First-principles data

[DFT (LDA)] Sr2CaS3 (P-3m1): volume per atom = 24.4 Å^3/atom
[r2SCAN+D3(BJ)-ATM+SOC] ZrIrCu (Cmcm), at 20 GPa: volume per atom = 14.9 Å^3/atom
[optB86b-vdW] cubic barium zirconate: volume per atom = 14.8 Å^3/atom; vs observed: volume 14.73 Å³/atom (diffraction)
[DFT (PBEsol)] LaY2Si6 (R-3m): volume per atom = 19.4 Å^3/atom
[DFT (PBEsol)] Hf3NbAl2C2 (P3m1): volume per atom = 15.7 Å^3/atom
[DFT (PBEsol)] Al5Bi2AsSe3 (Pmm2): volume per atom = 27.9 Å^3/atom
[SG4] TaNbCo3Cu (R3m): volume per atom = 12.5 Å^3/atom
[r2SCAN-L] B2NP (I-42d), -1% uniaxial strain along [100]: volume per atom = 8.6 Å^3/atom
[hybrid DFT (HSE06)] ordered KIn0.5Ga0.5H2 (Amm2) (remark: doubtful: two programs disagree under PBEsol): volume per atom = 20.4 Å^3/atom
[hybrid DFT (HSE06)] ordered Sn1.5Si1.5N4 (R-3m): volume per atom = 10.5 Å^3/atom
[DFT (r2SCAN)] TaVIr6Al4 (I4/mmm), -1.2% uniaxial strain along [001]: volume per atom = 13.8 Å^3/atom
[PET-OMAD-S+D3(BJ) (machine-learned potential)] ordered Cd0.5Zn0.5Te (P3m1): volume per atom = 29.9 Å^3/atom
[r2SCAN0] Cd5SeTe4 (R3m), -1% biaxial strain in the (0001) plane: volume per atom = 33.1 Å^3/atom
[DFT (r2SCAN)] Cd2Mg3ZnS6 (P1): volume per atom = 23.0 Å^3/atom
[DFT (r2SCAN)] CdSiBi2 (I-42d), +2% uniaxial strain parallel to [100]: volume per atom = 33.8 Å^3/atom
[SevenNet-0 (machine-learned potential)] Ag2B (P63/mmc): volume per atom = 14.9 Å^3/atom
[hybrid DFT (HSE06)] Ti3As4 (I-43d): volume per atom = 16.6 Å^3/atom
[CHGNet 0.3.0 (machine-learned potential)] Hf3ZrTi2Au3Cu3 (Cmm2), +1.2% uniaxial strain along [001]: volume per atom = 17.8 Å^3/atom
[DFT (PBEsol)] Al3C (R-3m): volume per atom = 13.4 Å^3/atom
[hybrid DFT (HSE06)] Mn2Fe (C2/c): volume per atom = 10.0 Å^3/atom
[hybrid DFT (HSE06)] Cu2As (Fm-3m): volume per atom = 15.4 Å^3/atom; vs observed: Cu2As (P4/nmm): volume 14.21 Å³/atom (diffraction)
[PET-OMat-S (machine-learned potential)] Mg2RhAl3 (P63/mmc): volume per atom = 17.0 Å^3/atom
[rVV10] CuSnSeS2 (C2/m): volume per atom = 23.8 Å^3/atom
[MACE-MPA-0 (machine-learned potential)] AcHgO6I (P312), -1.5% biaxial strain in the (0001) plane: volume per atom = 15.9 Å^3/atom